Simulation summary

PBE run on elpasolite K2NaAlF6, +0.75% (111) biaxial strain finished: static k value = 7.6
PBE run on Al2AsP (space group P-4m2) finished: static k value = 11.0
PBEsol run on ordered In0.6Al0.4P (space group Imm2, no. 44) finished: static k value = 12.4
PBE run on Ba2ZrSnO6 (space group P4/mmm, no. 123), P = 6 GPa finished: static k value = 25.5
PBE run on half-Heusler TiPtGe (space group F-43m), +1.6% uniaxial strain along [001] finished: static k value = 25.1
PBEsol run on NaNbO2 (space group P63/mmc) finished: static k value = 10.8
PBEsol run on BaSe (space group Fm-3m, no. 225), fixed BaTe cell finished: static k value = 24.9
r2SCAN run on InAlBN3 (space group P3m1, no. 156) finished: static k value = 27.5
PBE run on ordered Mg0.5Zn0.5F2 (space group Cmmm, no. 65), [010]–[001] shear strain: +4.5% finished: static k value = 6.7
PBEsol run on AgBF4 (space group Cmcm, no. 63) finished: static k value = 5.7
PBE run on SrCaNCl (space group R3m), +2.4% biaxial strain in the (0001) plane finished: static k value = 17.1
PBE run on ordered In0.2Sc0.8N (space group R-3m, no. 166) finished: static k value = 54.0
PBE run on alpha-cristobalite GeO2 (space group P41212) finished: static k value = 5.7 [measured: GeO2 (P42/mnm): static permittivity 14.5 (single crystal, in the basal plane, infrared reflectance)]
PBE run on Cs2NaInCl6 (space group Fm-3m) finished: static k value = 9.3
PBEsol run on ordered Ga0.5Al0.5P (space group P3m1, no. 156) finished: static k value = 11.6
PBEsol run on InGaAl2N4 (space group P-42m, no. 111) finished: static k value = 10.1